Calculated properties

We ran DFT (PBEsol) on Li2TiP2 (P-3m1) and found that its magnetic moment is 0.00 μB per atom.
When RbBe₂(BO₃)F₂ (R32, No. 155) is calculated with hybrid DFT (HSE06), the calculated bandgap energy is 7.94 eV. Measurements on it find an optical gap of 8.18 eV (UV absorption edge).